At the DFT (PBE) level, Fe$_{2}$Ga in Cmmm shows a computed E$_{g}$ of 0.00 eV.
At the DFT (PBE) level, HfTa$_{3}$O$_{8}$ in C2/m shows an average volume per atom of 12.2 Å³/atom.
According to PET-MAD-S 1.6 (machine-learned potential), Sr$_{2}$ZrSnO$_{6}$ in I4/m has an average volume per atom of 13.6 Å³/atom.
According to PBE+D3(BJ), Hf$_{2}$SSe$_{2}$Te in P3m1 (+2.4% biaxial strain in the (0001) plane) has a D(E) averaged from about 0.2 eV below to about 0.2 eV above E$_{F}$ of 0.154 states/eV per atom, an energy difference ΔE with respect to the unstrained lattice of 8.703 meV per atom and an average in-plane stress (tensile positive) of 2.449 GPa.
At the DFT (PBE) level, ZrTiO$_{4}$ in P4/mmm shows an average volume per atom of 10.4 Å³/atom.
According to PET-OMat-S (machine-learned potential), InBAsSb in R3m (remark: doubtful: it includes the strain energy of another functional's geometry) has an E$_{form}$ of 0.17 eV atom⁻¹.
According to PBE+D4, rock-salt LiCl (+2% biaxial strain in the (001) plane, other dimensions held) (remark: without LO-TO splitting) has a highest Γ-point phonon frequency of 201 cm^-1. When LiCl (Fm-3m) is measured, the highest zone-centre phonon is 201 cm⁻¹ (film, far-infrared transmission).
At the DFT (PBEsol) level, TiBiFe2O6 in R3 ((0001) biaxial strain, ε = +2%) shows a lattice constant a of 5.375 Å, a lattice parameter c of 13.71 Å, a theoretical density of 6.747 g/cc, an average nearest-neighbor distance of 2.000 Å, a minimum distance from Bi to its nearest neighbors of 2.294 Å and a longest Bi–neighbour distance in the first coordination sphere of 2.456 Å.